DFT results

Formula, Symmetry, System, Method, Remark, Result, lab value
beta-SeSn, -, -, LDA, -, calculated smallest direct gap 0.236 eV, "SeSn (orthorhombic, Pnma): smallest direct gap = 1.2 eV (300 K)"
ilmenite-type LiTaO3, R-3, +5.4% shear strain between [11-20] and [0001], HSE06@PBE, -, calculated band gap 6.24 eV, unstrained LiTaO3 (R3c): band gap = 4.71 eV (UV absorption edge)
MgHgS2, P-4m2, on the lattice of CdHgS2, PBE, -, shear modulus (Hill average) 18.55 GPa; Young's modulus (Hill average) 48.13 GPa; elastic constant C11 71.16 GPa; elastic constant C12 17.34 GPa; elastic constant C13 31.71 GPa, -
HfO6Pb2Sn, R3m, -, MACE-MPA-0 (machine-learned potential), -, lowest optical phonon at the zone centre (negative if imaginary) -84.75 cm⁻¹, -
Cd3ZnSe4, Cm, +1% biaxial strain in the (010) plane, HSE06@PBE, -, calculated smallest direct gap 1.468 eV, -
CoGeNiSi, Pmn2_1, "[010] axis strained by +2.4%, remaining dimensions unchanged", SevenNet-0 (machine-learned potential), -, "energy relative to the unstrained cell 5.130 meV/atom; uniaxial stress, positive in tension 5.257 GPa", -
L21 Co2MnSb, -, -, PET-OMat-S (machine-learned potential), -, volume 13.5 Å³/atom, -
Ge5N8Si, Pm, -, LDA, -, volume 11.9 Å³/atom, -
Ge2O8SiSn, P1, -2.25% (001) biaxial strain, PBEsol, -, calculated band gap 3.30 eV, -
C6GdLa2V2, I4/mmm, -, PBE+U, -, largest spin moment on one atom 6.850 μB, -
Br2Mn, C2/m, +1.6% (001) biaxial strain, r2SCAN+rVV10, doubtful, hole mass (harmonic mean over directions) 1.386 m_e, -
SSeSn2, R-3m, -, PBE, -, volume 26.6 Å³/atom, -
calcite-type ScBO3, R-3c, -, LDA, -, volume 9.7 Å³/atom, volume = 9.93 Å³/atom (diffraction)
CoIrSi8V2, R3m, -, PET-OMat-S (machine-learned potential), without LO-TO splitting, top optical phonon 392 cm-1, -
AlAs2Ga2Sb, P3m1, -, PBEsol, -, volume 25.1 Å³/atom, -
Nb3Pb2Ta3, R32, -, PBE, -, energy of formation 0.24 eV/atom, -